Calculated properties

AgCuCdGeSe3S (P1)
functional: r2SCAN+rVV10
volume: 23.4 Å³/atom

NbO (R-3m)
functional: LDA+SOC
volume: 10.4 Å³/atom
experimental value: NbO (Pm-3m): volume = 12.44 Å³/atom (diffraction)

chalcopyrite LiInS2
functional: r2SCAN
volume: 22.8 Å³/atom
experimental value: LiInS2 (Pna21): volume = 22.43 Å³/atom (diffraction)

AgAlS2 (P3m1), (10-10) biaxial strain, ε = -1%
functional: r2SCAN+D3(BJ)
volume: 17.8 Å³/atom
experimental value: unstrained AgAlS2 (P3m1): volume = 18.14 Å³/atom (diffraction)

Mg2CdZnS4 (P-42m)
functional: PET-OMat-S+D3(BJ) (machine-learned potential)
volume: 22.2 Å³/atom

Nb2SnS3Se3 (P3m1)
functional: r2SCAN+D3(BJ)
volume: 21.8 Å³/atom

MgZn3O4 (P-43m)
functional: r2SCAN
volume: 11.8 Å³/atom

Zr2Au3 (P4/nmm)
functional: HSE06
volume: 19.1 Å³/atom

AlGa3O4 (P1)
functional: r2SCAN
volume: 15.2 Å³/atom

K4Li4Te3Se (Pm)
functional: r2SCAN
volume: 27.8 Å³/atom

Cu3Sn (P63/mmc), (0001) biaxial strain, ε = +2%
functional: HSE06
volume: 14.8 Å³/atom
experimental value: unstrained Cu3Sn (Cmcm): volume = 14.29 Å³/atom (293 K, diffraction)

KAg2PTe4 (I-42m)
functional: HSE06
volume: 32.9 Å³/atom

Rh2ZnSi (P4/mmm)
functional: MACE-MPA-0 (machine-learned potential)
volume: 13.3 Å³/atom

W2Mo2Ru3Pt (Cmm2)
functional: PBEsol
volume: 14.6 Å³/atom

anatase HfO2
functional: PET-OMAD-S (machine-learned potential)
volume: 13.8 Å³/atom
experimental value: HfO2 (P21/c): volume = 11.53 Å³/atom (diffraction)

ZrTi2B2 (I4/mmm)
functional: SevenNet-0 (machine-learned potential)
volume: 13.0 Å³/atom

Hf2Ge2SeS (P4mm)
functional: r2SCAN+SOC
volume: 18.1 Å³/atom

Ga2B2N2SbAs (Cm)
functional: HSE06
volume: 13.8 Å³/atom

Sn3Ge2CPb2 (R3m)
functional: rev-vdW-DF2
volume: 29.8 Å³/atom

Ge2Sn (I-4m2)
functional: WC
volume: 26.7 Å³/atom

LaYIn2O6 (Pmn21)
functional: HSE06
volume: 13.4 Å³/atom

GeSi9 (Imm2)
functional: r2SCAN
volume: 20.3 Å³/atom

Mg2LiCuV2O8 (Amm2)
functional: r2SCAN+D3(BJ)-ATM
volume: 10.7 Å³/atom

Cd5Ag (P4/mmm)
functional: LDA
volume: 19.1 Å³/atom